Calculated properties

compound; symmetry; observed; theory; result
Cd₂Ge; Fm3̄m; -; GGA-PBEsol; volume 23 Å³/atom
corundum-type dimanganese trioxide; -; -; BLYP; magnetic moment 1.5 μB/atom
AlGa3SbAs3; Pm; -; HSE; "computed smallest direct gap 0.890 eV; hole mass (harmonic mean over directions) 0.165 m_e"
CoTe2; Pa-3; CoTe2 (Pnnm): volume 21.60 Å³/atom (diffraction); r²SCAN; volume 21 Å³/atom
Zr5Cr; Cmmm; -; LDA; "density of states within about 0.2 eV of the Fermi level 1.610 states/eV per atom; spin polarisation near the Fermi level -23.10 %; largest spin moment on one atom 1.839 μB"
CaF₆NaY; P3; -; r²SCAN; bulk modulus 89 GPa
chalcopyrite GaInP₂; -; -; r²SCAN; formation energy -0.4 eV/atom
PbS₃SeSn₃; Cm; -; AM05; formation energy -0.4 eV/atom